Ga3P2As in Imm2, -2.4% uniaxial strain along [001] | GGA-PBE | atomic volume: 21.5 Å^3/atom
4H-SiC in P63mc | SCAN | atomic volume: 10.3 Å^3/atom; vs lab value: SiC (24-layer polytype, R3m): volume 10.37 Å³/atom (diffraction)
In3AlSb4 in R3m | GGA-PBE | atomic volume: 34.7 Å^3/atom
CaIn2Si2 in P4mm, +1% uniaxial strain along [001] | GGA-PBEsol | atomic volume: 27.2 Å^3/atom
lithium fluoride (LiF) | LDA | atomic volume: 7.4 Å^3/atom; vs lab value: volume 8.17 Å³/atom (diffraction)
CsSrBr3 in Cm | LDA | atomic volume: 38.6 Å^3/atom
ZrTiO4 in I-4m2, -1% biaxial strain in the (001) plane | GGA-PBE | atomic volume: 13.1 Å^3/atom
ordered Si₀.₅Ge₀.₅ in Imm2, -1.5% (001) biaxial strain | Tersoff (force field) | atomic volume: 22.2 Å^3/atom
MoWN2 in P-6 | GGA-PBE | atomic volume: 11.0 Å^3/atom
AgInPb2 in P-6m2 | LDA | atomic volume: 26.1 Å^3/atom
K2Zn3N2Te in P6/mmm, at 1.5 GPa | PET-MAD-S 1.6 (machine-learned potential) | atomic volume: 24.4 Å^3/atom
rock-salt ScN in Fm-3m | r²SCAN | atomic volume: 11.5 Å^3/atom; vs lab value: volume 10.94 Å³/atom (diffraction)
lithium strontium orthosilicate (Li₂SrSiO₄) in P3₁21 | GGA-PBEsol | atomic volume: 11.3 Å^3/atom
TaNbC2 in P-6, at 7.5 GPa | AM05 | atomic volume: 11.6 Å^3/atom
A7 antimony, +3.6% (0001) biaxial strain | PET-OMat-S (machine-learned potential) | atomic volume: 32.9 Å^3/atom; vs lab value: unstrained Sb (R-3m): volume 30.20 Å³/atom (diffraction)
NaSb in P21/c | PET-OMat-S (machine-learned potential) | atomic volume: 30.6 Å^3/atom; vs lab value: volume 29.80 Å³/atom (diffraction)
C16 Zr₂Fe, uniaxial strain ε = +1.5% along [100] | GGA-PBEsol | atomic volume: 18.0 Å^3/atom; vs lab value: unstrained Zr2Fe (I4/mcm): volume 19.01 Å³/atom (diffraction)
bcc zirconium | GGA-PBE | atomic volume: 22.9 Å^3/atom; vs lab value: volume 23.72 Å³/atom (diffraction)
Heusler MnNi2Ge in Fm-3m, at 7.5 GPa | LDA | atomic volume: 10.9 Å^3/atom
AlB₆N₇ in Fmm2, at p = 2 GPa | PET-MAD-S 1.6+D3(BJ) (machine-learned potential) | atomic volume: 8.9 Å^3/atom
Ba₂LaAg₅S₆ in C2/m | GGA-PBEsol | atomic volume: 22.9 Å^3/atom; vs lab value: volume 23.47 Å³/atom (diffraction)
YAlN₂ in P3m1 | GGA-PBEsol | atomic volume: 14.0 Å^3/atom
ordered W₀.₅Mo₀.₅S₁.₇₅Te₀.₂₅ in P3m1, +1.5% (0001) biaxial strain | GFN1-xTB (tight binding) | atomic volume: 17.8 Å^3/atom
Rh3Co7 in P3m1, -2% biaxial strain in the (0001) plane | PET-OMat-S (machine-learned potential) | atomic volume: 11.6 Å^3/atom